{"compound": "RhSi", "space_group": "Pnma", "system": "(201) slab, outer planes as cut: RhSi/RhSi/Rh/Si at depths of 0.0/1.0/1.3/1.6 Å, axes: 5.6 × 3.1 × 6.4 Å", "method": "rev-vdW-DF2", "remark": "not checked against measurements", "WF [eV]": 4.9}
{"compound": "NiAl", "space_group": "Pm-3m", "system": "crystal surface cut parallel to the (6 5 -1) plane, unreconstructed (110) vicinal", "method": "r2SCAN+rVV10 on rescaled PBEsol geometries", "remark": "not checked against measurements", "WF [eV]": 4.8}
{"compound": "Al", "space_group": "Fm-3m", "system": "(331) slab, unreconstructed (111) vicinal", "measured": "Al (α-Al, fcc, Fm-3m): work function = 4.28 eV", "method": "r2SCAN+rVV10 on rescaled PBEsol geometries", "remark": "not checked against measurements", "WF [eV]": 4.1}
{"compound": "Ni2Si", "space_group": "Pnma", "system": "(100) slab, outer planes as cut: Si/Ni/Ni/Ni at depths of 0.0/0.2/0.9/1.3 Å, axes: 5.0 × 3.7 × 7.0 Å", "measured": "Ni2Si (Pnma): work function = 4.94 eV", "method": "rev-vdW-DF2", "remark": "not checked against measurements", "WF [eV]": 4.9}
{"compound": "TaSi2", "space_group": "P6_422", "system": "(11-20) slab, outer planes as cut: TaSi2/Si2/Ta2/Si2 at depths of 0.0/1.1/1.2/1.3 Å", "measured": "TaSi2 (P6422): work function = 4.75 eV", "method": "r2SCAN+rVV10//rev-vdW-DF2", "remark": "not checked against measurements", "WF [eV]": 4.3}
{"compound": "Al-substituted Cu(100) with 25% Al in the first atomic layer", "method": "r2SCAN+rVV10", "remark": "the added element's arrangement is assumed", "WF [eV]": 4.7}
{"compound": "CuAl", "space_group": "C2/m", "system": "(100) slab, outer planes as cut: Cu/AlCu/Cu/Al at depths of 0.0/1.1/2.2/2.3 Å, axes: 12.1 × 4.1 × 6.9 Å", "method": "optB88-vdW//rev-vdW-DF2", "remark": "not checked against measurements", "WF [eV]": 4.6}
{"compound": "PtSi", "space_group": "Pnma", "system": "(102) slab, outer planes as cut: Si/Si/Pt/Si at depths of 0.0/0.1/0.3/0.4 Å, axes: 5.7 × 3.6 × 6.0 Å", "measured": "PtSi (Pnma): work function = 4.97 eV", "method": "r2SCAN+rVV10//rev-vdW-DF2", "remark": "not checked against measurements", "WF [eV]": 5.1}
{"compound": "Ir(110)", "method": "RPBE", "WF [eV]": 4.8}
{"compound": "Al-substituted Ta(110) with 25% Al in the first atomic layer", "method": "RPBE", "remark": "the added element's arrangement is assumed", "WF [eV]": 4.3}
{"compound": "TiSi2", "space_group": "Fddd", "system": "(110) slab, outer planes as cut: Si2/Si2/Ti2/Si2 at depths of 0.0/0.7/1.4/2.1 Å, axes: 4.8 × 8.3 × 8.5 Å", "measured": "TiSi2 (Fddd): work function = 3.95 eV", "method": "RPBE//rev-vdW-DF2", "remark": "not checked against measurements", "WF [eV]": 4.3}
{"compound": "Rh2Si", "space_group": "Pnma", "system": "(102) surface, outer planes as cut: Rh/Rh/Rh/Rh at depths of 0.0/0.1/0.3/0.7 Å, axes: 5.5 × 3.9 × 7.4 Å", "method": "RPBE//rev-vdW-DF2", "remark": "not checked against measurements", "WF [eV]": 4.4}
{"compound": "RuAl", "space_group": "Pm-3m", "system": "crystal surface cut parallel to the (4 3 -1) plane, unreconstructed (110) vicinal", "method": "r2SCAN+rVV10 on rescaled PBEsol geometries", "remark": "not checked against measurements; run without spin, though a magnetic state lies lower", "WF [eV]": 4.8}
{"compound": "AuAl2", "space_group": "Fm-3m", "system": "(100) surface, fluorite-type structure, 18.0 Å slab, with a stepped cut in a cell of 4.25 × 8.49 Å", "method": "r²SCAN", "WF [eV]": 4.5}
{"compound": "Mo5Si3", "space_group": "I4/mcm", "system": "(100) slab, outer planes as cut: Mo2/Si2/Mo2/Mo2Si2 at depths of 0.0/0.6/1.4/2.2 Å, axes: 9.7 × 9.7 × 4.9 Å", "method": "rev-vdW-DF2", "remark": "not checked against measurements", "WF [eV]": 4.8}
{"compound": "ZrSi2", "space_group": "Cmcm", "system": "(111) slab, outer planes as cut: Si/Si2/Si/Zr at depths of 0.0/0.8/1.6/1.7 Å, axes: 3.7 × 14.8 × 3.7 Å", "measured": "ZrSi2 (Cmcm): work function = 3.8 eV (298 K)", "method": "optB88-vdW//rev-vdW-DF2", "remark": "not checked against measurements", "WF [eV]": 4.9}
{"compound": "MoSi2", "space_group": "I4/mmm", "system": "(102) slab, outer planes as cut: Si/Mo/Si/Si at depths of 0.0/0.4/0.9/1.2 Å, axes: 3.2 × 3.2 × 7.9 Å", "measured": "MoSi2 (I4/mmm): work function = 4.5 eV", "method": "RPBE//rev-vdW-DF2", "remark": "not checked against measurements", "WF [eV]": 4.6}
{"compound": "TiN", "space_group": "Fm-3m", "system": "(601) surface, unreconstructed, vicinal to (100)", "measured": "TiN (Fm-3m): work function = 4.7 eV", "method": "r2SCAN+rVV10 on rescaled PBEsol geometries", "remark": "not checked against measurements", "WF [eV]": 2.9}
{"compound": "Pb-substituted Ru(0001) with 25% Pb in the first atomic layer", "method": "RPBE", "remark": "the added element's arrangement is assumed", "WF [eV]": 4.0}
{"compound": "ScSi", "space_group": "Cmcm", "system": "(110) slab, outer planes as cut: Sc/Si/Si/Sc at depths of 0.0/1.0/1.6/2.7 Å, axes: 4.0 × 9.9 × 3.7 Å", "method": "optB88-vdW//rev-vdW-DF2", "remark": "not checked against measurements", "WF [eV]": 2.9}
{"compound": "RhAl", "space_group": "Pm-3m", "system": "(111) surface, 15.5 Å slab, relaxed in the 1×1 cell, cut between atomic planes 0.86 Å apart, with Al outermost on one side and Rh on the other", "method": "r²SCAN", "WF (on the side cut with Al outermost) [eV]": 4.7, "WF (on the side cut with Rh outermost) [eV]": 4.6}
{"compound": "Mo3Si", "space_group": "Pm-3n", "system": "(210) slab, outer planes as cut: Mo/Mo4Si/Mo/Si at depths of 0.0/0.5/1.1/1.6 Å", "method": "r2SCAN+rVV10//rev-vdW-DF2", "remark": "not checked against measurements", "WF [eV]": 4.5}
{"compound": "PtAl2", "space_group": "Fm-3m", "system": "(100) slab, outer planes as cut: Al2/Pt/Al2/Pt at depths of 0.0/1.5/3.0/4.4 Å", "method": "optB88-vdW//rev-vdW-DF2", "remark": "not checked against measurements", "WF [eV]": 4.1}
{"compound": "Al3Sc", "system": "(112) slab, L12 structure, unreconstructed, vicinal to (111), lowest-energy edge termination in PBEsol at midway chemical potentials, whose least coordinated atom is Sc with 7 neighbours, with 0.33 more Sc atoms per period than the crystal and its terraces would have", "method": "PBEsol", "remark": "not checked against measurements", "WF [eV]": 3.9}
{"compound": "Pd-substituted Mo(110) with 25% Pd in the first atomic layer", "method": "r2SCAN+rVV10", "remark": "the added element's arrangement is assumed", "WF [eV]": 4.7}
{"compound": "pristine rhodium (111) substrate", "method": "RPBE on r2SCAN+rVV10 geometries", "WF [eV]": 5.0}
{"compound": "Al3Ti", "space_group": "I4/mmm", "system": "(211) surface, outer planes as cut: Al/Ti/Al/Al at depths of 0.0/0.4/0.8/1.3 Å, axes: 3.8 × 3.8 × 8.6 Å", "method": "optB88-vdW//rev-vdW-DF2", "remark": "not checked against measurements", "WF [eV]": 4.1}
{"compound": "VAl3", "space_group": "I4/mmm", "system": "(102) slab, axes: 3.8 × 3.8 × 8.3 Å", "method": "rev-vdW-DF2", "remark": "not checked against measurements", "WF [eV]": 4.3}
{"compound": "WSi2", "space_group": "I4/mmm", "system": "(102) surface, outer planes as cut: W/Si/Si/W at depths of 0.0/0.4/0.8/1.2 Å, axes: 3.2 × 3.2 × 7.9 Å", "measured": "WSi2 (I4/mmm): work function = 4.7 eV (approximate mid-value of reported values)", "method": "RPBE//rev-vdW-DF2", "remark": "not checked against measurements", "WF [eV]": 4.0}
{"compound": "TiSi", "space_group": "Pnma", "system": "(111) slab, outer planes as cut: Ti/Ti/Si/Ti at depths of 0.0/0.3/0.5/0.7 Å, axes: 6.5 × 3.6 × 5.0 Å", "method": "rev-vdW-DF2", "remark": "not checked against measurements", "WF [eV]": 3.6}
{"compound": "CuAl2", "space_group": "I4/mcm", "system": "(111) slab, outer planes as cut: Cu2/Al/Al2/Al at depths of 0.0/0.2/0.8/1.4 Å, axes: 6.0 × 6.0 × 4.9 Å", "method": "rev-vdW-DF2", "remark": "not checked against measurements", "WF [eV]": 4.5}
{"compound": "NbSi2", "space_group": "P6_422", "system": "(0001) slab", "measured": "NbSi2 (P6222): work function = 4.34 eV", "method": "optB88-vdW//rev-vdW-DF2", "remark": "not checked against measurements", "WF [eV]": 4.3}